First-principles data

| Crystal | Space group | System | Method | Result | expt. |
|---|---|---|---|---|---|
| GaAlN2 | P3m1 | neutral Ga self-interstitial, 32-atom cell | DFT (PBEsol) | maximum host-atom displacement Δr_max 0.754 Å | - |
| InGa5P3As3 | Pm | Sn substituting for P (site 2 of 3), 1 in 6 | PET-OMat-S (machine-learned potential) | ΔE_sub 1.56 eV | - |
| Si3C | P-4m2 | Sb dopant on a Si site (next to 4 Si), 8.33% Sb | revTPSS | density of states N(E) averaged over approximately E_F ± 0.4 eV 0.157 states/eV per atom | - |
| AuCu3-type LaPd3(111) surface | - | 9.6 Å film | optB88-vdW | vacuum work function 3.73 eV | - |
| ZrOS | P213 | - | DFT (PBE) | ΔH_f -2.52 eV/atom | - |
| HfZr3O8 | P1 | - | DFT (PBEsol) | density 7.188 g/cm^3; average nearest-neighbor distance ⟨d_NN⟩ 2.064 Å; cell length a 5.042 Å; unit-cell parameter b 5.064 Å; cell length c 5.250 Å; average distance from Zr to its 7 nearest neighbors 2.155 Å | - |
| Rb2CaHfSe4 | C2/m | - | PET-MAD-S 1.6 (machine-learned potential) | ΔH_f -1.75 eV/atom | - |
| CuIn2S4 | I41/amd | Mn dopant on an In site, 1 in 8 | DFT (PBEsol) | cell length a 7.322 Å; cell length c 10.33 Å; mean dopant-site bond length (CN = 6) 2.358 Å; change in average atomic volume -2.715 % | - |
| ZrTi3N4(010) surface | C2/m | 4.6 Å film | DFT (PBEsol) | average nearest-neighbor distance ⟨d_NN⟩ 2.042 Å; film thickness measured between the outermost atomic centers 2.986 Å; smallest interatomic separation 2.002 Å | - |
| W2S3Se | P3m1 | Fe dopant on a W site (next to 6 S), under +1% of biaxial strain in the (0001) plane, 1 in 8 | PBE+D3(BJ) | ΔE_sub 2.67 eV | - |
| YLuCl6 | C2 | - | PBE+D3(BJ) | average volume per atom 29.5 Å^3/atom | - |
| BiTiO3 | R-3c | - | r2SCAN meta-GGA | density of states N(E) averaged over approximately E_F ± 0.4 eV 0.371 states/eV per atom | - |
| LiAl | I41/amd | Ga dopant on a Li site, under -0.75% of biaxial strain in the (001) plane, 1 in 16 | DFT-LDA | density of states N(E) averaged over approximately E_F ± 0.4 eV 0.201 states/eV per atom | - |
| SnGeN2(010) surface | Ima2 | 11.5 Å film | DFT (PBEsol) | surface energy γ 1.20 J/m2 | - |
| CaPbMg4S6O24 | P-3 | - | SevenNet-l3i5 (machine-learned potential) | average volume per atom 13.3 Å^3/atom | - |
| BaMg4Si3 | P4/mmm | - | DFT (PBE) | cell length a 4.626 Å; cell length c 8.605 Å | a = 4.612 Å |